When PdCu in R-3m is calculated with hybrid DFT (HSE06), the calculated band-gap energy is 0.00 eV. In the lab, PdCu (Pm-3m) shows a band gap of 0 eV (metallic, no gap).
When the (100) surface of Al6AsSb5 in C2 (6.4 Å film) is calculated with HSE12, the calculated band-gap energy is 0.88 eV.